DFT results

Al<sub>4</sub>BAs<sub>5</sub> [#44]; DFT-PBEsol; formation energy: -0.26 eV per atom
α-quartz SiO<sub>2</sub> [#154]; DFT-HSE06; calculated smallest direct gap: 8.001 eV [experimental value: SiO2 (P42/mnm): optical gap 8.75 eV (single crystal, 290 K, optical absorption threshold)]
CaSi, (001)-oriented slab, about 8 Å thick, with Sr for the outermost Ca; DFT-PBEsol; density of states within about 0.2 eV of the Fermi level: 0.473 states/eV per atom
ordered CdTe<sub>0.75</sub>Se<sub>0.25</sub> [#215]; PET-MAD-S 1.6+D3(BJ) (machine-learned potential); formation energy: -0.58 eV per atom
NbMn, (010)-oriented slab, about 11 Å thick ({110} on the underlying cubic axes), with Ti for the outermost Mn; DFT-PBEsol; mean distance to the nearest neighbour: 2.560 Å; height between the outermost atoms: 9.121 Å; distance from a replaced site to the nearest atom of the rest of the film: 2.563 Å
Sn2Ge2SSe3 [Pm], sheet, 2 layers; rev-vdW-DF2 (remark: doubtful); cleavage energy: 0.42 J/m²
CrFeBr<sub>6</sub> [#146], nanosheet, 1 layer; rev-vdW-DF2 (remark: not the ground state); electron affinity: 6.37 eV
Co<sub>6</sub>PdPtSi<sub>8</sub> [#146]; DFT-PBE; density of states within about 0.4 eV of the Fermi level: 0.353 states/eV per atom
MoAsF [#160], nanosheet, 3 layers; DFT (LDA) (remark: doubtful); ionization potential: 5.98 eV
Y2Sc2InN5 [C2/m], (100) surface, 4.7 Å film; DFT (LDA); mean distance to the nearest neighbour: 2.062 Å; distance between the film's outermost nuclei: 3.539 Å; shortest distance between two atoms: 1.990 Å
(001) ZnBi surface [#61], 4.1 Å film; PET-OMAD-S (machine-learned potential); surface energy: 0.29 J/m²
GeSiO4 [Cc]; MACE-MPA-0 (machine-learned potential); formation energy: -2.37 eV per atom
Ni3In2Sb2, (001) film, about 10 Å thick (on the ordered crystal's own axes), with Cu for the outermost Ni; DFT-PBE (remark: doubtful: the average over energy may be far from the value at the Fermi level itself, and can even change the other way); density of states within about 0.2 eV of the Fermi level: 0.524 states/eV per atom
HgTiN<sub>2</sub> [#156]; GLLB-SC (remark: doubtful); hole mass (harmonic mean over directions): 2.130 m_e
(110) ordered Sn<sub>0.5</sub>Ge<sub>0.5</sub>Se surface [#36], 12.5 Å film; DFT-PBE; electron affinity: 3.69 eV
(110) L21 Co<sub>2</sub>FeSi surface, 7.9 Å film; DFT-PBE; mean distance to the nearest neighbour: 2.385 Å; distance between the film's outermost nuclei: 6.044 Å; shortest distance between two atoms: 2.338 Å